Calculated properties

| Formula | Symmetry | System | Method | Remark | Result | experiment |
|---|---|---|---|---|---|---|
| monoclinic lanthanum scandate (LaScO₃) | No. 11 | - | PW91 | - | computed band gap 3.97 eV | LaScO3 (Pnma): band gap 6.0 eV (onset of optical conductivity) |
| GeSi2O6 | C222 | +3.6% biaxial strain in the (100) plane, other dimensions held | HSE06@PBE | - | computed smallest direct gap 6.132 eV | - |
| trigonal ordered Sc₀.₅Ga₀.₅N | No. 156 | +4.5% equibiaxial strain in (11-20) | LDA | - | energy relative to the unstrained cell 40.96 meV/atom; mean in-plane stress, positive in tension 11.73 GPa | - |
| monoclinic Nb₂TaRe | No. 10 | - | MACE-MPA-0 (machine-learned potential) | - | volume 17.2 Å³/atom | - |
| trigonal HfZr₂S₆ | No. 164 | +2.25% [1-100]/[11-20] shear strain | r²SCAN+D3(BJ) | - | hole mass (harmonic mean over directions) 0.781 m_e; energy relative to the unstrained cell 2.114 meV/atom; shear stress 1.338 GPa | - |
| cubic perovskite caesium cadmium bromide | No. 221 | - | r²SCAN | doubtful | hole mass (harmonic mean over directions) 1.310 m_e | - |
| TaSiC2 | P-4m2 | - | PET-OMat-S (machine-learned potential) | - | lowest optical phonon at the zone centre (negative if imaginary) 203.0 cm⁻¹ | - |
| orthorhombic ZnGeN2 | Pna21 | +1.5% biaxial strain in the (001) plane | HSE06@PBE | - | computed smallest direct gap 3.133 eV | ZnGeN2 (Pna21): band gap 3.4 eV (vapor-liquid-solid grown, photoluminescence) |
| rock-salt InAs | Fm-3m | - | PET-MAD-S 1.6 (machine-learned potential) | - | bulk modulus 62 GPa | bulk modulus 40.6 GPa (rock-salt, high-pressure phase, extrapolated to zero pressure, EDXD) |
| zinc-blende boron phosphide | - | +3% equibiaxial strain in (001) | GFN1-xTB (tight binding) | - | volume 12.5 Å³/atom | unstrained BP (F-43m): volume 11.68 Å³/atom (diffraction) |
| rhombohedral NaCu₃O₂ | No. 166 | - | MACE-MPA-0 (machine-learned potential) | - | bulk modulus 71 GPa | - |
| hexagonal Y₃NTe₃ | No. 189 | - | PET-OMat-S (machine-learned potential) | without LO-TO splitting | highest zone-center phonon 604 cm-1 | - |
| zinc-blende cadmium selenide | No. 216 | ε_[001] = -1.5%, uniaxial | GGA-PBE | - | energy relative to the unstrained cell 0.559 meV/atom; uniaxial stress, positive in tension -0.353 GPa | - |
| WS2 | - | sheet, +0.75% uniaxial strain in its plane, at right angles to a shortest lattice vector | GGA-PBEsol | - | energy relative to the unstrained cell 0.853 meV/atom; uniaxial stress, positive in tension 1.157 N/m | - |
| tetragonal VTaO₄ | No. 119 | -1% equibiaxial strain in (110) | GGA-PBEsol | - | volume 12.0 Å³/atom | - |
| rhombohedral Cd₂F₃Cl | No. 160 | at p = 2 GPa | GGA-PBE | - | lattice constant a 3.817 Å; lattice constant c 23.04 Å; density 5.436 g/cm³; mean distance to the nearest neighbour 2.375 Å; mean distance from the Cd site to its first shell of neighbours 2.351 Å | - |
| monoclinic ordered TiSi₀.₆₂₅Ge₀.₃₇₅ | No. 10 | +3% equibiaxial strain in (001) | GGA-PBEsol | - | longest distance from Ti to its first shell of neighbours 3.083 Å; strain normal to the (001) plane -3.111 % | - |
| monoclinic ZrPtS₂Se₂ | No. 12 | +0.5% equibiaxial strain in (100) | PBE+D3(BJ) | - | volume 21.0 Å³/atom | - |
| NaInBr4 | P3m1 | -1.5% uniaxial strain along [11-20] | optB88-vdW | - | volume 29.0 Å³/atom | unstrained NaInBr4 (P212121): volume 32.80 Å³/atom (diffraction) |
| orthorhombic zirconium oxide (ZrO₂) | No. 68 | at the lattice parameters of TiO₂ | optB88-vdW | - | electron effective mass 1.10 m_e | - |
| tetragonal ordered Rb₀.₅Li₀.₅PbCl₃ | No. 123 | - | LAK | - | electron effective mass 0.65 m_e | - |
| LaScAl2O6 | Imm2 | +1.5% uniaxial strain along [001], other dimensions held | WC | - | computed band gap 3.60 eV | - |
| rhombohedral ordered Al₀.₅Ga₀.₅F₃ | No. 148 | +1.5% equibiaxial strain in (0001) | MACE-MPA-0 (machine-learned potential) | - | energy relative to the unstrained cell 0.713 meV/atom; mean in-plane stress, positive in tension 0.622 GPa | - |
| tetragonal ordered ZnS₀.₅Se₀.₅ | No. 115 | - | HSE06@PBE | - | computed smallest direct gap 2.753 eV | - |
| monoclinic TiRuO₄ | No. 14 | - | GGA-PBEsol | - | volume 9.5 Å³/atom | - |
| monoclinic SnTi₂O₆ | No. 5 | +0.5% equibiaxial strain in (001) | GGA-PBEsol | - | volume 19.0 Å³/atom | - |
| trigonal ordered In₀.₅Ga₀.₅P₀.₅As₀.₅ | No. 156 | - | HSE06+D3(BJ) | - | computed band gap 0.66 eV | - |
| tetragonal W₂TeO₉ | No. 123 | +2% biaxial strain in (001), no Poisson relaxation | r²SCAN | doubtful: the gap is so narrow that the bands may be crossed or inverted | computed smallest direct gap 1.348 eV | - |
| K2NaCl3 | P-3m1 | +2.4% biaxial strain in the (0001) plane | GGA-PBE | - | lattice constant a 4.433 Å; lattice constant c 10.48 Å; density 1.933 g/cm³; mean distance to the nearest neighbour 3.069 Å; shortest distance from K to its first shell of neighbours 3.165 Å; longest distance from K to its first shell of neighbours 3.166 Å | - |
| tetragonal LuNiCuAs | No. 141 | - | GGA-PBE | - | volume 16.0 Å³/atom | - |
| trigonal InBNAs | No. 156 | at p = 2 GPa | rev-vdW-DF2 | - | density of states within about 0.2 eV of the Fermi level 0.388 states/eV per atom | - |
| GaAlSb2 | P-4m2 | +2% uniaxial strain along [110] | PET-OMat-S (machine-learned potential) | - | energy relative to the unstrained cell 2.201 meV/atom; uniaxial stress, positive in tension 1.126 GPa | - |